According to LDA, HfGeO4 in Pc (remark: doubtful: it includes the strain energy of another functional's geometry) has a formation energy per atom of -2.92 eV/atom. According to PET-OMAD-S (machine-learned potential), Pb6ZnSe7 in R-3m (uniaxial [0001] strain of +1.2%) has a strain energy per atom of 0.466 meV/atom and a uniaxial stress σ (positive in tension) of 0.488 GPa. When unstrained ThHg2 (P63/mmc) is measured, the volume is 25.12 Å³/atom (diffraction). At the MACE-MPA-0 (machine-learned potential) level, ThHg2 in P6_3/mmc (-3.6% biaxial strain parallel to (10-10)) shows a volume of 24.9 Å3/atom. According to GGA-PBEsol, CSi5N8 in I-4 (uniaxial [001] strain of -1.5%) has a volume of 8.9 Å3/atom. At the Stillinger-Weber (force field) level, HgZnS2 in P3m1 shows a bulk elastic modulus of 85 GPa. In the lab, HfTiO4 (orthorhombic, Pbcn) shows a refractive index of 2.2 (film, at 550 nm, annealed, XPS Hf:Ti 0.38:0.62). At the GGA-PBEsol level, HfTiO4 (hafnium titanate) in P2_12_12 shows a lowest q = 0 optical phonon frequency ν_opt (minus sign if imaginary) of 110.5 cm^-1, an average electronic part of the relative permittivity of 6.099 and a n∞ (orientational average) of 2.470. According to PET-OMat-S (machine-learned potential), ZrTiS4 in P2_12_12 has a volume of 21.1 Å3/atom. At the r²SCAN level, GeSi5N8 in Pm shows a minimum distance from Si to its nearest neighbors of 1.712 Å and a longest center-to-vertex distance in the Si coordination polyhedron of 1.754 Å. At the GW (G0W0@PBEsol) level, ScTlS2 in P63/mmc (+2.4% biaxial strain in the (10-10) plane) shows a calculated direct gap Eg,dir of 2.790 eV. At the LDA level, ZnSiAs2 (zinc silicon diarsenide) in P4/mmm shows a density of states N(E) averaged over approximately EF ± 0.2 eV of 0.442 states/eV per atom. According to WC, InAl3P4 in R3m (+0.75% biaxial strain parallel to (10-10)) has a volume of 22.1 Å3/atom. According to PBE+D3(BJ), CrO3 (chromic anhydride) in Ama2 (-2.4% biaxial strain parallel to (001)) (remark: doubtful: the k-points may have missed a band edge, or a crossing of bands) has an effective mass of electrons of 5.93 m_e. In experiments on unstrained TiO2 (phase not stated), the band gap is 3.1 eV (approximate). At the GGA-PBEsol level, TiO2 (titanium(IV) oxide) in Pnma (+4.5% biaxial strain parallel to (010)) shows a calculated energy band gap of 2.98 eV. According to GFN1-xTB (tight binding), SiSn in P3m1 has a volume of 27.3 Å3/atom. According to GLLB-SC, Ge2STe in Pm has an effective mass of electrons of 0.25 m_e. According to GGA-PBEsol, a two-dimensional structure of Sc2Sb2SeS3Te2 (remark: doubtful) has an electron affinity of 4.67 eV.